With GGA-PBEsol, we obtain for ordered Ga$_{0.5}$Al$_{0.5}$P$_{0.5}$Sb$_{0.5}$ in Pmm2 ((010) in-plane biaxial strain of -2%) a distance from antimony to the furthest atom in its first coordination sphere of 2.581 Å and a relative change in the (010) interplanar spacing of 1.302 %. With rev-vdW-DF2, we obtain for a two-dimensional (2D) nanosheet of ZrSnS$_{2}$Te$_{2}$ (strained -0.75% along both in-plane axes) (remark: doubtful) a work function of 4.5 eV. Calculations on Ni$_{6}$SbTe$_{2}$ in I4mm with GGA-PBE yield a near-Fermi-level density of states (DOS, window half-width ≈ 0.2 eV) of 0.711 states/eV per atom. Calculations on In$_{4}$YN$_{5}$ in I4/m ((001) in-plane biaxial strain of -0.75%) with mBJ yield a hole effective mass (harmonic mean over directions) of 0.679 m_e. With GGA-PBE, we obtain for CSi$_{3}$O$_{8}$ in C2/m a lowest ω$_{opt}$(Γ) (< 0 if imaginary) of -431.0 1/cm and an average ε$_{∞}$ of 4.269. With SevenNet-l3i5 (machine-learned potential), we obtain for TiW2NbSi4 in Pmm2 a V/N of 15 Å3/atom. In experiments on unstrained Cu2HgSnSe4 (I-42m), the volume is 24.25 Å³/atom (diffraction). Calculations on stannite Cu2HgSnSe4 in I-42m (+4.5% uniaxial strain along [001]) with r²SCAN yield a V/N of 25 Å3/atom. With GFN1-xTB (tight binding), we obtain for SiC$_{7}$ in P-43m ((001)-plane biaxial strain: +2.4%, cell clamped out of plane) a strain energy of 22.16 meV per atom and an average in-plane normal stress (+ tensile, − compressive) of 20.26 GPa. Calculations on LiTl$_{2}$SbI$_{6}$ in Fm-3m with GGA-PBEsol yield a lowest ω$_{opt}$(Γ) (< 0 if imaginary) of -41.93 1/cm, an average ε$_{∞}$ of 6.527, an orientationally averaged refractive index in the long-wavelength limit of 2.555 and an extraordinary minus ordinary refractive index of 0.000. In the lab, Fe (Im-3m) shows a volume of 11.78 Å³/atom (298 K, diffraction). With GGA-PBE, we obtain for α-elemental iron (relaxed from bcc) a V/N of 11 Å3/atom. Calculations on Ag$_{2}$Au in P-3m1 with GGA-PBEsol (remark: without LO-TO splitting) yield a highest phonon wavenumber at q = 0 (without LO–TO splitting) of 165 1/cm. With r²SCAN+rVV10, we obtain for TiCoNi2Al2 in Amm2 (+1.6% uniaxial strain along [010]) a near-Fermi-level density of states (DOS, window half-width ≈ 0.2 eV) of 0.652 states/eV per atom. With SevenNet-0 (machine-learned potential), we obtain for Re2CoB2 in P4/mbm a V/N of 10 Å3/atom. Calculations on ordered In$_{0.5}$Al$_{0.5}$P$_{0.75}$As$_{0.25}$ in Pm with GGA-PBEsol yield an enthalpy of formation of -0.3 eV per atom. With SevenNet-0 (machine-learned potential), we obtain for Mg2ZnO3 in P-3m1 (-3% uniaxial strain along [0001], other dimensions held) a lowest ω$_{opt}$(Γ) (< 0 if imaginary) of 152.4 1/cm. With GGA-PBE, we obtain for ferroelectric LiNbO3 in R3c (at 1.5 GPa) a hole effective mass (harmonic mean over directions) of 1.927 m_e.